According to r²SCAN+U, Sr<sub>4</sub>MnO<sub>5</sub> (C2/m) has a total magnetic moment per atom of 0.00 μB per atom.
According to r2SCAN meta-GGA, Re2P (Pnma) has a bulk modulus B<sub>0</sub> of 316 GPa. Measurements on Re2P (Pnma) find a bulk modulus of 304 GPa (powder).
At the r2SCAN meta-GGA level, Heusler LaAg<sub>2</sub>In shows a bulk modulus B<sub>0</sub> of 72 GPa.
At the PBE+U level, double perovskite Ba2MnWO6 (Fm-3m) shows a largest atomic magnetic moment of 4.26 μ_B, a spontaneous magnetization of 0.00 T and an energy change from FM to the most stable non-FM ordering of -5 meV per magnetic atom. In the lab, Ba2MnWO6 (Fm-3m) shows an ordered moment of 4.5 μB (cubic double perovskite, for Mn, 2 K, neutron powder diffraction).
At the r2SCAN meta-GGA level, Cs<sub>3</sub>HS<sub>2</sub>O<sub>8</sub> (C2/m) shows an E<sub>form</sub> of -1.86 eV atom⁻¹.
According to r²SCAN+rVV10, Na2HgSe2 (Ibam) has a rigidity modulus of 9 GPa and a Young's modulus E of 25 GPa.
According to r²SCAN+U, Nd<sub>2</sub>FeO<sub>5</sub> (C2) has a crystallographic density D<sub>x</sub> of 6.21 g cm⁻³ and a signed distance to the hull of all other phases (positive above) of 88 meV/atom.
According to rev-vdW-DF2, (NS<sub>2</sub>F<sub>4</sub>)(BrF<sub>2</sub>) (P1) has an E<sub>form</sub> of -1.05 eV atom⁻¹.